Simulation summary

[revTPSS] TiSn3S7Se (space group Cm), Bi substituting for Sn (next to 6 S), 1 in 6 (remark: doubtful: it includes the strain energy of another functional's geometry): energy of substitution = 1.15 eV
[DFT (LDA)] Nb3AsP2 (space group Cm, #8) (remark: doubtful: it includes the strain energy of another functional's geometry): heat of formation = -1.01 eV atom⁻¹
[PBE0] InAlN2 (space group I-42d, #122), neutral Al_In defect, 32 atoms per supercell: computed largest Eg near the Fermi energy = 3.357 eV, computed E_LUMO − E_HOMO = 3.357 eV; vs experiment: Al0.5In0.5N (alloy, wurtzite, P63mc): optical gap = 2.56 eV (film, sputtered on sapphire, degenerate n-type 10^20-10^21 cm-3, Burstein-Moss shifted)
[DFT-PBE] VO2, (100) thin film, thickness ≈ 9 Å, Se substituted for the outermost O: average nearest-neighbor distance ⟨dNN⟩ = 1.946 Å, vertical distance between the top and bottom atoms = 10.36 Å, nearest-neighbor distance between a substituted site and the rest of the film = 2.441 Å
[DFT-r2SCAN] rutile SnO2 (space group P42/mnm), (001) surface, 8.1 Å film: IP = 6.72 eV; vs experiment: SnO2 (P42/mnm): ionisation energy = 7.9 eV (valence band maximum relative to vacuum)
[DFT (LDA)] CuClBr (space group Cm), sheet, 1 layer: computed band gap = 0.00 eV
[SCAN] KTiO3 (space group Pmm2), neutral H interstitial, 30-atom cell: average DOS within approximately ±0.4 eV of the Fermi level = 0.366 states/eV per atom
[DFT-PBE] Sc3InN4 (space group C2/m, #12), (0 1 0) face, 6.5 Å slab: surface energy γ = 2.12 J/m²
[DFT-PBE] SnSi2 (space group P3m1), (11-20) surface, 4.1 Å film, hydrogen-capped: surface energy γ relative to the bulk crystal and gas-phase H2 = 0.156 J/m²
[DFT-PBE] Cd2HgSeTe2 (space group Imm2): lattice parameter a = 4.583 Å, b-axis lattice constant = 4.604 Å, lattice constant c = 19.50 Å
[DFT-PBE] cubic perovskite BaTiO3: atomic volume = 13.1 Å³ per atom; vs experiment: volume = 12.86 Å³/atom (diffraction)
[WC] orthorhombic RuB2, Fe_Ru defect, 1/8 substitution (remark: doubtful: it includes the strain energy of another functional's geometry): energy of substitution = 0.18 eV
[DFT-PBE] Ta2O5 (space group Cmmm, #65), (0 1 0) face, 19.7 Å slab: IP = 5.61 eV
[DFT (LDA)] Hf2S3Se (space group P3m1), Nb substituting for Hf (next to 6 S), under -1.5% of biaxial strain in the (0001) plane, 1 in 8 (remark: doubtful): net spin magnetic moment per cell = 0.001 Bohr magnetons, maximum local spin moment = 0.000 Bohr magnetons
[WC] SnPbSTe (space group Cm, #8), (0 1 0) face, 8.8 Å slab: IP = 4.60 eV
[PBE+D3(BJ)] Bi2Te3 (space group R-3m): compression modulus = 38 GPa; vs experiment: bulk modulus = 28.1 GPa (powder, equation-of-state fit below 3.2 GPa)
[DFT-r2SCAN] Ge2Si3 (space group C2/m, #12), (0 0 1) face, H-terminated 5.4 Å slab: slab thickness between the outermost non-H nuclei = 4.997 Å, minimum interatomic distance excluding H atoms = 2.347 Å
[DFT-PBE] IrNiSi2 (space group Pmc21, #26): lattice parameter a = 3.319 Å, b-axis lattice constant = 5.961 Å, lattice constant c = 5.418 Å, ρ_calc = 9.515 g/cm³, average nearest-neighbor distance ⟨dNN⟩ = 2.346 Å, smallest interatomic separation = 2.321 Å
[DFT-PBE] AgAl (space group P2/m, #10), (1 0 0) face, 8.6 Å slab: work function = 4.14 eV
[DFT-r2SCAN] InGa (space group Pm-3m, #221), Al_Ga defect, 1/16 substitution (remark: doubtful): average DOS within approximately ±0.4 eV of the Fermi level = 0.465 states/eV per atom
[DFT-r2SCAN] Ti3HfCN3 (space group R3m, #160): average DOS within approximately ±0.4 eV of the Fermi level = 0.345 states/eV per atom
[DFT-PBEsol] Hf3Nb2C5 (space group R-3m, #166): compression modulus = 278 GPa
[DFT-r2SCAN] Al5P3As2 (space group R3m, #160), Sb_As defect (site 1 of 2), 1/6 substitution: lattice parameter a = 3.950 Å, lattice constant c = 48.38 Å, mean distance between the dopant and its 4 nearest neighbours = 2.588 Å, per-atom volume change ΔV/V0 = 1.796 %
[RPBE] TiCrC2 (space group R-3m, #166), (11-20) face, 8.8 Å slab (remark: doubtful: it includes the strain energy of another functional's geometry): surface energy γ = 2.52 J/m²
[DFT (LDA)] C2/c FeSiO3 clinopyroxene, (0 0 1) face, 9.9 Å slab: magnetic moment = 0.80 μ_B/atom
[DFT-PBEsol] FeSi-type RuSi, (0 0 1) face, 7.0 Å slab: average nearest-neighbor distance ⟨dNN⟩ = 2.413 Å, film thickness (nucleus to nucleus) = 5.424 Å, smallest interatomic separation = 2.404 Å
[DFT-PBE] wurtzite GaP (space group P63mc), (11-20) surface, 7.8 Å film: conduction band minimum below the vacuum level = 3.80 eV; vs experiment: GaP (cubic, F-43m): electron affinity = 4 eV
[DFT-PBEsol] moganite (SiO2) (space group C2/c, #15), (0 0 1) face, 10.3 Å slab: surface energy γ = 2.20 J/m²; vs experiment: SiO2 (phase not stated): mean surface energy = 0.307 J/m² (silica)
[PET-OMAD-S (machine-learned potential)] In3Ga2As5 (space group Cm, #8): lowest zone-centre optic mode frequency (negative when imaginary) = 46.41 cm-1
[PBE0@PBE] PbSi2C3 (space group Imm2, #44): computed largest Eg near the Fermi energy = 2.123 eV, computed E_LUMO − E_HOMO = 2.123 eV
[PBE+D3(BJ)] InGaSe2 (space group P63mc), sheet, 3 layers (remark: doubtful): conduction band minimum below the vacuum level = 4.91 eV
[LAK] HfTiV2O8 (space group Pm) (remark: doubtful: it includes the strain energy of another functional's geometry): heat of formation = -3.08 eV atom⁻¹